| formula | symmetry | case | theory | remark | result | lab value |
|---|---|---|---|---|---|---|
| La2O3 | C2/m | point defect N_{O} (6-fold site), biaxial ε∥ = -1% on (11-20), doping level 1/18 | HSE06@PBE | doubtful | net spin magnetic moment per cell 1 Bohr magnetons | - |
| Na2UO4 | Pbam | (100) surface, 11.4 Å film | HISS+SOC | - | calculated direct gap Eg,dir 4.259 eV | - |
| AgSbSe | Pnma | (010) slab, slab thickness = 4.3 Å | LDA | - | electron affinity χ 4.70 eV | - |
| BaCaMo2O8 | I-4 | - | TASK | doubtful | mh* (harmonic average over directions) 2.394 m_0 | - |
| La2Lu3O9Y | P3m1 | point defect Ba_{Lu} (site 2 of 3), 1/9 substitution | optPBE-vdW | - | calculated widest band gap in the vicinity of the Fermi level 3.836 eV; calculated HOMO-LUMO gap 0.000 eV | - |
| Br6Cs2Ta | Fm-3m | (110) slab, slab thickness = 3.8 Å | r2SCAN+SOC | doubtful: it includes the strain energy of another functional's geometry | surface energy 0.13 J m-2 | - |
| INbSe12Ta2 | P-42_1c | - | GGA-PBEsol | - | density 6.051 g/cm^3; mean distance to the closest neighbouring atom 2.485 angstrom; unit-cell parameter a 9.386 angstrom; c 19.06 angstrom; average bond length from Nb to its 8 closest atoms 2.653 angstrom; average bond length from Ta to its 8 closest atoms 2.646 angstrom | - |
| AuFeO6Sr2 | R-3 | (11-20) slab, slab thickness = 5.6 Å | HSE | not the ground state | calculated electronic band gap 0.87 eV | - |
| Ni2AgIn2 | P3m1 | - | HSE | doubtful: it includes the strain energy of another functional's geometry | enthalpy of formation -0.09 eV atom⁻¹ | - |
| CoO6RhSr | P312 | - | r²SCAN | - | density of states within about 0.4 eV of the Fermi energy 0.392 states/eV per atom; DOS spin polarization near EF -74.51 %; largest atomic spin magnetic moment 1.047 Bohr magnetons | - |
| Ta2CrB2 | P4/mbm | Mn substituting for Cr, 1 in 6 | GGA-PBEsol | - | density of states within about 0.4 eV of the Fermi energy 0.335 states/eV per atom | - |
| AsFeO4 | P-1 | - | LDA | - | largest atomic spin magnetic moment 4.048 Bohr magnetons | AsFeO4 (P21/c): ordered moment = 4.01 μB (for Fe, 4.2 K, time-of-flight neutron powder diffraction) |